DFT results

Compound	Symmetry	Case	measured	Functional	Result
magnesia (MgO)	Fm-3m	-	band gap = 8.0 eV (probably optical gap)	PBE	computed band gap E_g 4.75 eV
tetradymite-type Bi₂Se₂Te	-	uniaxial strain ∥ [11-20]: +0.8%	unstrained Bi2Se2Te (R-3m): volume = 29.43 Å³/atom (diffraction)	GFN1-xTB (tight binding)	mean atomic volume 27.3 Å³/atom
intermetallic AgCuIn₂	Pmm2	under 8 GPa	-	LDA	computed band gap E_g 0.00 eV
Li₂SrTaNbO₇	I4mm	-	-	PBEsol	mean atomic volume 11.7 Å³/atom
molybdenum rhenium tin sulfide (MoReSn₂S₈)	P3m1	-1% (0001) biaxial strain	-	PBE	density of states within about 0.4 eV of the Fermi energy 0.242 states/eV per atom
HfZrP₂I₂	-	isolated sheet	-	LDA	computed smallest direct gap 0.875 eV
Ga₂Al₂NP₃	Pm	-	-	GFN1-xTB (tight binding)	longitudinal acoustic velocity (polycrystalline average) 6.240 km/s; transverse sound velocity v_t of the polycrystalline aggregate 3.481 km/s; θ_D^el 430.0 K
WSeTe	P6₃mc	-	-	GW (G₀W₀@PBE)	computed band gap E_g 1.07 eV